First-principles data

| Crystal | Space group | Case | Functional | Theoretical VBM–CBM gap [eV] | lab value |
|---|---|---|---|---|---|
| CsPbI₃ (caesium lead triiodide) | Fddd, No. 70 | - | HSE06 | 3.7 | - |
| TlKBr₂ | Amm2, No. 38 | - | HSE06 | 2.8 | - |
| LuTlSe₂ | P6₃/mmc, No. 194 | - | HSE06 | 1.4 | - |
| TiAs₂SeS₄ | C2, No. 5 | - | HSE06 | 0.7 | - |
| IrThLu | Pnma, No. 62 | - | r²SCAN | 0.0 | - |
| CaKAs | P6₃/mmc, No. 194 | - | optB86b-vdW | 0.9 | - |
| Ir₂S₂BrCl | Pmm2, No. 25 | - | HSE06 | 1.1 | - |
| Hg₂AgRbI₆ | P1, No. 1 | - | r²SCAN+rVV10 | 1.9 | - |
| SbSI (antimony sulphoiodide) | I4̄, No. 82 | - | r²SCAN | 1.6 | SbSI (phase not stated): optical gap = 1.95 eV (single crystal, light polarized perpendicular to spontaneous polarization, optical absorption) |
| LiGaO2 | Pna21 | - | HSE06 | 5.1 | band gap = 5.6 eV (orthorhombic) |
| NbTaO₄I₂ | P2₁/m, No. 11 | - | r²SCAN | 0.9 | - |
| BaNiSn3 | I4mm | - | GGA-PBE | 0.0 | - |
| WCdSr₂O₆ | C2/m, No. 12 | - | DD-r²SCANH with spin-orbit coupling | 5.3 | - |
| SrGeO₄H₂ | I4̄2d, No. 122 | - | r²SCAN | 5.0 | - |
| β-gallium oxide hydroxide | - | - | HSE06 | 5.2 | GaO(OH) (Pnma): band gap = 4.9 eV (nanostructure, UV-vis absorption) |
| Tl₃SI | P4/nmm, No. 129 | - | HSE06 | 1.3 | - |
| Ni₂MnNb | Fm3̄m, No. 225 | - | r²SCAN | 0.0 | - |
| CoNiBa₂O₅ | I4₁md, No. 109 | - | r²SCAN | 0.4 | - |
| Fe(OH)₃ (iron trihydroxide) | R3̄, No. 148 | - | HSE06 | 4.1 | - |
| IrZrSb | Pnma, No. 62 | - | HSE06 | 0.0 | IrZrSb (F-43m): optical gap = 1.9 eV (diffuse reflectance) |
| BeLi₇B₃N₆ | C2, No. 5 | - | r²SCAN+rVV10 | 3.8 | - |
| NiAgTl₂F₅ | P4/mmm, No. 123 | - | r²SCAN+U | 1.9 | - |
| PtScAs | F4̄3m, No. 216 | no spin | r²SCAN | 0.0 | - |
| Ra₅SbSe₄ | C2/m, No. 12 | - | r²SCAN | 0.1 | - |